{"compound": "cubic perovskite BaZrO3", "system": "biaxial ε∥ = -1.5%, (001) plane", "method": "HSE06@PBE", "calculated Eg [eV]": 4.96, "measured": "unstrained BaZrO3 (Pm-3m): band gap 5.1 eV (powder, UV-vis diffuse reflectance)"}
{"compound": "ordered Sn0.5Si0.5Ge2Pb", "space_group": "Amm2", "method": "r2SCAN", "unit-cell edge length a [angstrom]": 4.286, "lattice parameter b [angstrom]": 8.569, "lattice parameter c [angstrom]": 12.28, "density [g/cc]": 6.274, "avg. NN distance rNN [angstrom]": 2.559, "shortest Sn–neighbor distance in the first coordination shell [angstrom]": 2.614}
{"compound": "ordered Al0.5In1.5O3", "space_group": "R3", "method": "SevenNet-l3i5 (machine-learned potential)", "G_VRH [GPa]": 71.55, "Hill-averaged Young's modulus [GPa]": 187.4, "C11 [GPa]": 293.9, "C12 [GPa]": 143.6, "C13 [GPa]": 99.95, "C33 [GPa]": 227.6}
{"compound": "PdNi2", "space_group": "I4/mmm", "system": "spin polarisation off", "method": "PBEsol", "remark": "doubtful: it includes the strain energy of another functional's geometry", "relative energy E_rel (FM-initialized state taken as zero) [meV per Ni atom]": 65.61}